Calculated properties

| Crystal | Symmetry | System | Functional | Remark | Result | experiment |
|---|---|---|---|---|---|---|
| trigonal Cl6InPbSc | No. 149 | +0.5% [0001] uniaxial strain | r2SCAN | - | volume 31.8 Å³ per atom | - |
| HfTi2Fe3Ir3Ga3 | Imm2 | - | PET-OMat-S (machine-learned potential) | - | shear modulus (Hill average) 96.57 GPa; Young's modulus (Hill average) 249.4 GPa; Poisson's ratio (Hill average) 0.291; longitudinal speed of sound in a polycrystal 5.191 km/s; transverse speed of sound in a polycrystal 2.817 km/s; elastic Debye temperature 388.6 K | - |
| ZrNi5As | P4/mmm | - | SevenNet-0 (machine-learned potential) | - | shear modulus (Hill average) 45.11 GPa; Young's modulus (Hill average) 124.7 GPa; elastic constant C11 207.7 GPa; elastic constant C12 153.9 GPa; elastic constant C13 159.2 GPa; elastic constant C33 220.1 GPa | - |
| tetragonal Fe4RuV5 | No. 123 | - | PBEsol | - | formation energy -0.18 eV per atom | - |
| rhombohedral CuNi2Sn4 | No. 166 | fixed Ni2AuSn4 cell | optPBE-vdW | - | density of states within about 0.2 eV of the Fermi level 0.455 states/eV per atom | - |
| Ru2CoNiAl4 | P4mm | - | rVV10 | doubtful: it includes the strain energy of another functional's geometry | formation energy -0.62 eV per atom | - |
| tetragonal Cu3FeHf4 | No. 123 | - | PBEsol | - | lowest optical phonon at the zone centre (negative if imaginary) 44.88 cm⁻¹ | - |
| monoclinic iron digermanide (FeGe2) | No. 12 | - | r2SCAN | - | density of states within about 0.2 eV of the Fermi level 0.326 states/eV per atom; spin polarisation near the Fermi level -6.53 %; largest spin moment on one atom 1.409 μB | FeGe2 (I4/mcm): ordered moment 1 μB (for Fe, 4.2 K, approximate) |
| Sn2Sb2Te3S2 | Cm | -1.5% biaxial strain in the (100) plane | PBEsol | - | mean in-plane stress, positive in tension -1.641 GPa | - |
| tetragonal BaFe2LaO5 | No. 123 | - | r2SCAN | - | net magnetic moment 0.99 μB per atom | - |
| triclinic C10H20N6NiO8S2 | No. 2 | pressurized to 2 GPa | rVV10 | - | lowest optical phonon at the zone centre (negative if imaginary) 76.05 cm⁻¹ | - |
| PdRu5Ge3 | Amm2 | on the lattice of PdPt5Ge3 | HSE06 | - | net magnetic moment 0.90 μB per atom | - |
| orthorhombic Al4Ce2PdPt5 | No. 65 | fixed Ca2PdPt5Al4 cell | rev-vdW-DF2+SOC | - | net magnetic moment 0.12 μB per atom | - |
| triclinic C4H8N10O8 | No. 2 | -1.5% (001) biaxial strain | r2SCAN | doubtful | mean electron effective mass 4.10 electron masses | - |
| monoclinic AsBa2Bi2Ca2PZn2 | No. 8 | pressurized to 6 GPa | HSE06 | - | longest distance from Bi to its first shell of neighbours 2.707 Å; change in volume -10.72 % | - |
| trigonal Li2SeTa2Te3 | No. 156 | - | PBEsol | doubtful | mean electronic relative permittivity 14.74; long-wavelength refractive index (mean over directions) 3.839 | - |
| tetragonal AlBa4Sn8TlZn6 | No. 121 | - | r²SCAN+SOC | doubtful | density of states within about 0.4 eV of the Fermi level 0.236 states/eV per atom | - |
| B1 indium(III) nitride | - | - | MS0 | - | volume 12.6 Å³ per atom | InN (P63mc): volume 15.39 Å³/atom (diffraction) |
| BAl4NAs4 | Imm2 | - | r2SCAN | - | formation energy -0.28 eV per atom | - |
| Ga4AlP2As3 | Imm2 | - | PET-MAD-S 1.6 (machine-learned potential) | - | elastic Debye temperature 366.8 K | - |
| rhombohedral C2InKO6 | No. 148 | - | mBEEF | doubtful: it includes the strain energy of another functional's geometry | formation energy -1.83 eV per atom | - |
| monoclinic C6H6IP | No. 11 | -2.4% axial strain along [010] at fixed cross-section | rVV10 | - | mean electron effective mass 1.17 electron masses | - |
| monoclinic Cs3O4RbRh | No. 8 | - | HSE06 | - | calculated band gap 2.43 eV | - |
| tetragonal Ba2FeO5 | No. 107 | ↑↑↓ spin order | LDA | - | net magnetic moment 0.08 μB per atom | - |